Calculated properties

Within PBEsol, tetragonal InSc2AlN4 [P-4m2] (-0.75% isotropic strain within the (001) plane) is found to have a perpendicular strain ε⊥ along the (001) normal of 1.188 %.

trigonal MnCr2CoGe2 [P3m1] was studied in SevenNet-l3i5 (machine-learned potential) (remark: not the ground state), where its enthalpy of formation equals -0.11 eV atom⁻¹.

rhombohedral ordered TlCl0.5Br0.5 [R-3m] was studied in PBEsol, where its lowest zone-centre optic mode frequency (negative when imaginary) equals 34.72 cm-1, its ε∞ (isotropic average) equals 5.027 and its long-wavelength refractive index n∞ averaged over polarisation directions equals 2.242.

Within HSE06@PBE, K2AuAs [Cmcm] (+1% biaxial strain in the (001) plane) is found to have a calculated E_gap of 1.53 eV.

monoclinic HfZrNb2O8 [Pm] was studied in MACE-MPA-0 (machine-learned potential), where its shear modulus (VRH average) equals 70.49 GPa and its aggregate Young's modulus Y (VRH) equals 189.7 GPa.

Within PET-OMAD-S (machine-learned potential), rhombohedral WHfCSi [R3m] (remark: doubtful: it relaxed to a cell whose proportions differ from the given one's by over 8%) is found to have a C44 of 6.47 GPa and a νH of 0.438.

Within LDA, HfSSe [P21/m] (+0.8% uniaxial strain along [001]) is found to have an atomic volume of 22.2 Å³/atom.

hexagonal InVS2Se2 [P-6m2] was studied in optB88-vdW, where its D(E) averaged from about 0.2 eV below to about 0.2 eV above EF equals 0.663 states/eV per atom, its spin polarization ratio near the Fermi energy equals -34.92 % and its highest spin moment of any atom equals 0.596 Bohr magnetons.

Within PBE, tetragonal GeScSbTe4 [I-4m2] is found to have an enthalpy of formation of -0.40 eV atom⁻¹.

monoclinic Cu2InGaO4 [C2/m] was studied in PBEsol, where its shear modulus (VRH average) equals 47.90 GPa, its aggregate Young's modulus Y (VRH) equals 129.8 GPa, its νH equals 0.354, its polycrystalline longitudinal elastic wave velocity vl equals 5.780 km/s and its transverse elastic wave velocity in the polycrystal equals 2.744 km/s.

Measurements on unstrained ZrO2 (phase not stated) find an electronic permittivity of 4.8 (refractive index squared) and a refractive index of 2.1 (at 633 nm). Within PBEsol, orthorhombic ZrO2 [Ccce] (lattice fixed to that of TiO2) is found to have an ε∞ (isotropic average) of 5.655 and a long-wavelength refractive index n∞ averaged over polarisation directions of 2.378.

Within HSE06@PBE, monoclinic MgZnSi2O6 [Cm] is found to have a calculated E_gap of 5.61 eV.

Within HSEsol, hexagonal AuCuGa2O4 [P-6m2] is found to have a calculated minimum direct band gap of 2.837 eV.

Within LDA, a freestanding sheet of PdNb2S6 is found to have an E_vac − EF of 5.90 eV.

Within WC, rhombohedral InScO3 [R3c] is found to have an electron effective mass of 0.39 mₑ.

monoclinic La2ScLuO6 [Pm] was studied in r²SCAN, where its calculated minimum direct band gap equals 4.181 eV.

Measurements on ZnO (P63mc) find a band gap of 3.37 eV (powder, 10 K, photoluminescence). Within HSE06, tetragonal ZnO [P4/mmm] is found to have a calculated minimum direct band gap of 3.780 eV.

Within PBE, β-quartz SiO2 ((0001)-plane biaxial strain: +2%, cell clamped out of plane) is found to have an E(ε) − E(0) of 9.164 meV/atom and an average in-plane stress (tensile positive) of 5.426 GPa.

Within PBE, orthorhombic SnTeO4 [Cmmm] (remark: doubtful: it includes the strain energy of another functional's geometry) is found to have an enthalpy of formation of -1.18 eV atom⁻¹.

Within PBE, trigonal Pb3ZrTi2O9 [P-3m1] is found to have an electron effective mass of 0.69 mₑ.

Rb2TeF6 [Fm-3m] was studied in PBE, where its calculated minimum direct band gap equals 4.181 eV.

Hg5SeTe4 [Cm] (+1% biaxial strain in the (001) plane, other dimensions held) was studied in PBEsol, where its E(ε) − E(0) equals 1.928 meV/atom and its average in-plane stress (tensile positive) equals 0.919 GPa.

Within PBEsol, orthorhombic CuGaO2 [Pna2_1] is found to have a lowest zone-centre optic mode frequency (negative when imaginary) of 60.33 cm-1.

orthorhombic WMo2 [Fmmm] (uniaxial [010] strain of +2%) was studied in PBE, where its D(E) averaged from about 0.2 eV below to about 0.2 eV above EF equals 0.583 states/eV per atom, its E(ε) − E(0) equals 5.678 meV/atom and its longitudinal stress in uniaxial tension (+) or compression (−) equals 5.941 GPa.